First-principles data

Task: estimate the DFT-r2SCAN result for Li2N2Zr (space group P-3m1).
Answer: volume 10 Å³/atom

Task: estimate the DFT-r2SCAN result for N2Sr2Zn(211) (space group I4/mmm).
Answer: surface energy 0.8 J/m2

Q: What does DFT-r2SCAN give for O56SiTi7V16 (space group R-3)?
A: The net moment is 0.0 μB/atom.

Q: What does DFT-r2SCAN give for BW2(001) (space group I4/mcm)?
A: The adsorption energy of H by r2SCAN is -0.89 eV, the adsorption energy of Cl by r2SCAN is -2.18 eV and the adsorption energy of H less that of Cl by r2SCAN is 1.28 eV.

Task: estimate the DFT-HSE06 result for Al2O6Sr3 (space group R32).
Answer: calculated band gap 5.1 eV
As measured, Al2O6Sr3 (Pa-3) has a band gap of 6.3 eV.

Task: estimate the DFT-r2SCAN result for CaO4Sr(20-1) (space group C2).
Answer: adsorption energy of F by the try's functional -1.422 eV

Task: estimate the DFT-r2SCAN result for Ag2PtSe (space group Cmcm).
Answer: net moment 0.0 μB/atom

Q: What does DFT-r2SCAN give for In2S4Sr(110) (space group Imma)?
A: The surface energy is 0.2 J/m2.

Q: What does r2SCAN+rVV10 give for Ag3AuTe2 (space group I4132)?
A: The calculated band gap is 0.2 eV.
As measured, it has a band gap of 0.58 eV (cubic petzite, powder, 300 K, UV-Vis-NIR diffuse reflectance).

Q: What does r2SCAN+rVV10 give for Cu2CdSiTeSe3 (space group Cm)?
A: The density-of-states mass of the electrons is 0.11 mₑ, the density-of-states mass of the holes is 1.39 mₑ, the electrons' least distance to the next band, among the states near their edge is 1.01 eV, the electron mass in the lightest direction is 0.12 mₑ, the electron mass in the heaviest direction is 0.13 mₑ and the distance from the electrons' edge to the other spin's is 0.00 eV.

Task: estimate the DFT-HSE06 result for KP (space group P212121).
Answer: calculated band gap 1.8 eV

Task: estimate the the study of a defect (r2SCAN+rVV10, along one configuration coordinate) result for Ge_Te in Cd2SeTe (space group P-4m2).
Answer: width of the defect's emission band at half its height, at 300 K 0.29 eV and defect's Huang-Rhys factor 20.1

Q: What does r2SCAN+U+rVV10 give for W17O47 (space group P2/m)?
A: The bulk modulus is 175 GPa.

Q: What does DFT-HSE06 give for 4H-Ge?
A: The calculated least direct gap is 0.55 eV.

Task: estimate the DFT-HSE06 result for Cd7Hg8O16Sn (space group C2/m).
Answer: net moment 0.0 μB/atom

Task: estimate the DFT-r2SCAN result for Ge3La3Li (space group C2/m).
Answer: density 5.99 g/cm³, energy above competing phases 42 meV/atom, cohesive energy 4.43 eV/atom and states at Fermi level 0.36 per eV per atom